La6Mg23P (Fm-3m): theory against experiment

### Volume
| source | value | notes |
|---|---|---|
| r2SCAN | 25.97 Å³/atom | calculated |
| expt. | 26.12 Å³/atom | 298 K, diffraction |